crystal & space group & case & experimental value & theory & volume per atom [Å³ per atom] \\
\hline
triclinic Fe$_{7}$O$_{10}$ & P$\bar{1}$ & - & - & r2SCAN+U & 10.4 \\
tetragonal ZrMn$_{2}$N & P4/mmm & - & - & r2SCAN+rVV10 & 13.2 \\
ZrTcS2Br2 & Imm2, No. 44 & - & - & DFT (r2SCAN) & 22.9 \\
Li4Ge & P213 & - & - & DFT (r2SCAN) & 16.2 \\
orthorhombic MgTi$_{3}$Ni$_{2}$B$_{4}$ & Pmmm & - & - & DFT (PBE) & 10.8 \\
tetragonal RaFe$_{2}$Se$_{4}$ & I4/m & - & - & r2SCAN+rVV10 & 25.9 \\
monoclinic La$_{5}$Lu$_{3}$Hf$_{8}$O$_{28}$ & Pm & - & - & r2SCANh & 13.3 \\
Ag4Ni5O10 & P3m1 & - & - & DFT (r2SCAN) & 10.8 \\
orthorhombic Li$_{5}$Fe$_{6}$P$_{6}$ & Cmm2 & - & - & DFT (r2SCAN) & 14.8 \\
Fe4Co5Ge3 & Pmmm & - & - & DFT (r2SCAN) & 11.6 \\
orthorhombic Na$_{5}$FeO$_{3}$ & Cmc2$_{1}$ & - & - & DFT (r2SCAN) & 15.0 \\
monoclinic Ba$_{3}$I$_{5}$Cl & C2/m & - & - & DFT (PBE) & 50.8 \\
rhombohedral AgNiF$_{3}$ & R$\bar{3}$ & - & - & r2SCAN+U & 13.5 \\
URhSi & Pnma & no spin & - & DFT (r2SCAN) & 16.6 \\
hexagonal ordered Cs$_{0.5}$Na$_{0.5}$H & P6$_{3}$/mmc & - & - & r2SCAN+rVV10 & 21.3 \\
tetragonal MgGa$_{2}$Te$_{4}$ & I$\bar{4}$ & - & - & DFT (PBE) & 33.4 \\
K2NiF4-type Sr$_{2}$HfO$_{4}$ & - & - & - & DFT (PBE) & 15.6 \\
orthorhombic NbFeAs & Pnma & - & - & DFT (r2SCAN) & 14.7 \\
triclinic K$_{5}$V$_{10}$O$_{4}$F$_{17}$ & P1 & - & - & r2SCAN+U & 13.5 \\
trigonal AgScSe$_{2}$ & P$\bar{3}$m1 & - & - & r2SCAN+rVV10 & 21.5 \\
YCo3Ni2 & P6/mmm & - & - & DFT (r2SCAN) & 13.6 \\
tetragonal CaAl$_{2}$Se$_{4}$ & I422 & - & - & r2SCAN+rVV10 & 24.9 \\
triclinic Cs$_{4}$IO(IO$_{3}$)$_{3}$ & P1 & - & - & r2SCAN+rVV10 & 21.8 \\
KCrPO4 & Pmn21 & - & - & r2SCAN+U & 15.2 \\
trigonal Ni$_{11}$Fe$_{4}$S$_{16}$ & P3m1 & - & - & DFT (r2SCAN) & 14.7 \\
orthorhombic LaIn$_{2}$ & Imma & - & - & DFT (r2SCAN) & 28.4 \\
tetragonal LiFeF$_{6}$ & P4$_{2}$nm & - & - & r2SCAN+U & 11.5 \\
monoclinic KCu$_{3}$Se$_{2}$ & C2/m & - & - & DFT (r2SCAN) & 19.6 \\
orthorhombic MnTi$_{2}$O$_{5}$ & Cmcm & - & - & DFT (PBE) & 11.9 \\
tetragonal Sr$_{3}$FeAlO$_{7}$ & I4mm & - & - & DFT (r2SCAN) & 12.1 \\
cubic TlI & Fm$\bar{3}$m & - & TlI (Pm-3m): volume 36.99 Å³/atom (diffraction) & DFT (r2SCAN) & 43.8 \\
orthorhombic PbPdO$_{2}$ & Imma & - & volume 15.05 Å³/atom (diffraction) & HSE06+D3 & 14.6 \\